DFT results

Crystal & Symmetry & Case & Functional & Remark & Result & measured \\
\hline
CoPd & P-6m2 & - & DFT (r2SCAN) & doubtful: it includes the strain energy of another functional's geometry & formation energy 0.09 eV/atom & - \\
schuetteite (Hg₃SO₆) & P3₁21 & - & PET-OMat-S+D3(BJ) (machine-learned potential) & - & volume 15.1 Å³/atom & Hg3SO6 (P31): volume = 14.37 Å³/atom (diffraction) \\
W7Co & Cmmm & - & MACE-MPA-0 (machine-learned potential) & without LO-TO splitting & highest zone-center phonon 184 cm-1 & - \\
Au2CuSn3 & P-3m1 & -2% uniaxial strain along [1-100] & DFT-PBEsol & - & density of states within about 0.4 eV of the Fermi level 0.344 states/eV per atom; energy relative to the unstrained cell 2.113 meV/atom; uniaxial stress, positive in tension -1.514 GPa & - \\
Mo₃N₂ & R3m & - & PET-OMat-S (machine-learned potential) & without LO-TO splitting & highest zone-center phonon 563 cm-1 & - \\
AlAg₃Co₂ & P2/m & lattice fixed to that of Co₂Ag₃Cu & DFT-PBEsol & - & mean distance to the nearest neighbour 2.609 Å; mean distance from the Al site to its 12 nearest neighbours 2.689 Å & - \\
Pb2SSe & P4/nmm & -0.8% uniaxial strain along [001] & DFT-PBEsol & - & volume 26.9 Å³/atom & - \\
molybdenum mononitride & I4/mmm & - & DFT-PBE & doubtful: it includes the strain energy of another functional's geometry & formation energy -0.14 eV/atom & MoN (phase not stated): formation enthalpy = -17 kcal/mol, or -0.369 eV/atom \\
InGa2AlO6 & R3 & -0.5% biaxial strain in the (0001) plane & DFT-PBE & doubtful & hole mass (harmonic mean over directions) 1.619 m_e & - \\
Ru3HgC & Pm-3m & - & DFT (r2SCAN) & doubtful & spin polarisation near the Fermi level -8.99 %; largest spin moment on one atom 0.757 μB & - \\
ordered Mg₀.₅Zn₀.₅O & Pmc2₁ & [100] axis strained uniaxially by +0.8% & DFT (r2SCAN) & - & energy relative to the unstrained cell 0.282 meV/atom; uniaxial stress, positive in tension 0.980 GPa & - \\
ZnNa₂ & I4/mcm & - & DFT-PBEsol & - & density of states within about 0.2 eV of the Fermi level 0.420 states/eV per atom & - \\
IrMnTi₂ & P4/mmm & - & PET-OMat-S (machine-learned potential) & - & formation energy -0.71 eV/atom & - \\
ZnBeS₂ & P-6m2 & - & DFT-PBEsol & - & volume 17.5 Å³/atom & - \\
tin(II) sulfide & - & two-dimensional structure, ε_biax = +1.5% in plane & DFT-PBEsol & - & calculated smallest direct gap 1.293 eV & - \\
Co₂SrGe₂ & I4/mmm & lattice fixed to that of LaCo₂Ge₂ & DFT-PBE & - & density of states within about 0.2 eV of the Fermi level 0.580 states/eV per atom & - \\